First-principles data

GeSiO4 (C2221, orthorhombic)
functional: optB88-vdW
directional harmonic mean hole mass ⟨1/mh*⟩⁻¹: 2.323 mₑ

GeO2 (P63/mmc)
functional: PET-OMat-S (machine-learned potential)
volume per atom: 21 A^3/atom
measured: GeO2 (P42/mnm): volume 9.20 Å³/atom (diffraction)

Bi2FeAlO6 (R3, rhombohedral), under biaxial strain of +3% in the (0001) plane, other dimensions fixed
functional: DFT-r2SCAN
remark: not the ground state; doubtful
directional harmonic mean hole mass ⟨1/mh*⟩⁻¹: 2.199 mₑ

HfNiSi4 (R-3m, rhombohedral)
functional: DFT-PBE
volume per atom: 16 A^3/atom

MoReS4 (P-6m2, hexagonal)
functional: rev-vdW-DF2
formation energy per atom: -0.7 eV/atom

Zr4CN2 (I4/mmm, tetragonal), uniaxial strain ∥ [110]: +3%, transverse dimensions constant
functional: PET-OMat-S (machine-learned potential)
strain-induced change in total energy: 12.23 meV/atom
uniaxial stress (tension positive): 8.780 GPa

W2Mo2SSe7 (P3m1, trigonal), -1.6% (0001) biaxial strain
functional: PBE+D3(BJ)
εzz (z normal to the (0001) plane): 0.631 %

Cu6SeTe5 (Cm, monoclinic)
functional: MACE-MPA-0 (machine-learned potential)
volume per atom: 24 A^3/atom

MgLu2O4 (I4/mmm), on the lattice of MgSc2O4
functional: DFT-PBEsol
electron band mass: 0.36 mₑ

Ga4N3P (P3m1)
functional: GFN1-xTB (tight binding)
volume per atom: 16 A^3/atom

In2GaAl3N6 (Cm, monoclinic)
functional: PET-OMat-S (machine-learned potential)
GH: 91.13 GPa
VRH-averaged elastic modulus E: 229.5 GPa

NiPd (Pm-3m), at 1.5 GPa
functional: DFT-PBEsol
total magnetic moment per atom: 0.4 Bohr magnetons per atom